DFT-PBE gives tetragonal TlInTe2 (space group I4/mcm) a cell length a of 8.711 Å and a unit cell dimension c of 7.314 Å. Experiment gives it a = 8.494 Å.

DFT (LDA) predicts that Cs2HgCl4 (space group Pnma) has a shear modulus (isotropic average) of 3.97 GPa, a polycrystalline Young's modulus E of 10.9 GPa, a Poisson's ratio (polycrystalline average) of 0.374, a C11 of 43.0 GPa, a C12 of 11.7 GPa and a C13 of 9.3 GPa.

PBE0 predicts that NaCrSi2O6 (space group C2/c) has a shear modulus (isotropic average) of 80.5 GPa, a polycrystalline Young's modulus E of 201 GPa, a Poisson's ratio (polycrystalline average) of 0.249, a C11 of 226 GPa, a C12 of 93.3 GPa and a C13 of 59.6 GPa.

B3LYP gives TiBr2 (space group P-3m1) (remark: it relaxed far from the starting structure; in its own antiferromagnetic order) a magnetization M of 0.00 Bohr magnetons per atom.